DFT results

At the DFT-LDA level, M'-type YTaO4 (010) (16.6 Å film) shows an ionization potential of 7.87 eV.
According to AM05, the (001) surface of tetragonal WSi2 in I4/mmm (3.9 Å film) has a N(E) within ~0.2 eV of E_F of 1.083 states/eV per atom.
At the SevenNet-l3i5 (machine-learned potential) level, a neutral vacant Ni site (Va_Ni) in CoNi2Si6 in Immm (36-atom cell, from the pure elements) shows a formation energy E_f of 1.38 eV.
At the r²SCAN level, Be3Ni (100) in I4/mmm (9.4 Å film) (remark: doubtful: it includes the strain energy of another functional's geometry) shows a γ_surf of 2.47 J m-2.
At the AM05 level, Pb substituting for Ga in GaAlO3 in R-3 (1 in 8) shows a total magnetization of the cell of 0.926 μ_B and a max. atomic spin moment m_s of 0.239 μ_B.
At the HSE03 level, a 2D slab of SnSSe in P3m1 (1 layer) shows a theoretical minimum direct energy gap of 1.956 eV.
At the GGA-PBEsol level, TaNbN2 (100) in Imm2 (4.3 Å film) shows a WF of 4.86 eV.
At the GGA-PBE level, GaAs (11-20) in P6_3/mmc (7.5 Å film) shows a N(E) within ~0.4 eV of E_F of 0.451 states/eV per atom.
According to GGA-PBEsol, NbTa (100) in Cmmm (9.8 Å film) has an average nearest-neighbor distance ⟨d_NN⟩ of 2.757 Å, a slab thickness between the outermost nuclei of 7.889 Å and a shortest interatomic distance d_min of 2.711 Å.
According to LAK, Mg2SO (110) in P4/mmm (19.4 Å film) has a theoretical energy gap of 3.87 eV.
According to GGA-PBE, Zn4S3Se in Amm2 has a theoretical widest gap in the density of states around E_F of 1.608 eV and a theoretical gap between the highest occupied and lowest unoccupied levels of 1.608 eV.
At the PBE+D3(BJ) level, a sheet of CeTe3 in Cmcm (2 layers) shows an average nearest-neighbor distance ⟨d_NN⟩ of 3.145 Å, a thickness between the outermost atoms of 21.56 Å and a mean interlayer d-spacing of 12.51 Å.
According to HSE06@PBE, Al5GaSb6 in Cm has a theoretical minimum direct energy gap of 1.572 eV.
According to CHGNet 0.3.0+D3(BJ) (machine-learned potential), HfZrS4 in C2/m has a volume of 22.3 Å³ per atom.
According to r2SCAN+D4, a neutral vacant Cd site (Va_Cd) in spinel CdIn2O4 in Fd-3m (28-atom cell, from the pure elements) (remark: doubtful: it includes the strain energy of another functional's geometry) has a formation energy E_f of 6.34 eV.
At the MACE-MPA-0+D3(BJ) (machine-learned potential) level, Hf5ZrN6O3 in Cm shows a Hill-averaged shear modulus G_H of 83.26 GPa, a polycrystalline Young's modulus (Hill) of 218.2 GPa, a highest Γ-point phonon frequency of the simulation cell of 735.3 cm-1, a ΔH_mix relative to Hf2N2O (Cm) and Zr2N2O (Cm) of 2.183 meV atom⁻¹, a VRH Poisson's ratio of 0.311 and a v_L (polycrystal) of 5.380 km s⁻¹.
At the RPBE level, LiH (001) in Fm-3m (10.1 Å film) shows an ionization potential of 4.09 eV.
At the HSE06@PBE level, a 2D slab of WMoSe4 in Cc (1 layer) shows an electron affinity χ of 3.22 eV.
As measured, GaP (cubic, F-43m) has an electron affinity of 3.8 eV. At the GGA-PBEsol level, wurtzite GaP (11-20) (9.6 Å film) shows an electron affinity χ of 3.95 eV.
At the GGA-PBE level, Hf2ZrC3 in P2/m (remark: doubtful: it includes the strain energy of another functional's geometry) shows a formation enthalpy of -0.96 eV/atom.
According to RPBE, Na2TaNbO6 in R3 (remark: doubtful) has a hole effective mass m_h* harmonically averaged over directions of 3.445 m_0.
According to GGA-PBEsol, PtCo2Si6 (001) in Immm (17.1 Å film) has an average nearest-neighbor distance ⟨d_NN⟩ of 2.306 Å, a slab thickness between the outermost nuclei of 15.30 Å and a shortest interatomic distance d_min of 2.245 Å.
Experimentally, bulk KO3Cl (P21/m) has a band gap of 8.0 eV (reflection and photoemission yield spectra). According to HSE06@PBE, KO3Cl phase II (11-20) in R3m (8.6 Å film) has a theoretical minimum direct energy gap of 7.018 eV.
At the r²SCAN level, a 2D slab of Sb2S3 shows an electron effective mass of 0.22 m_0.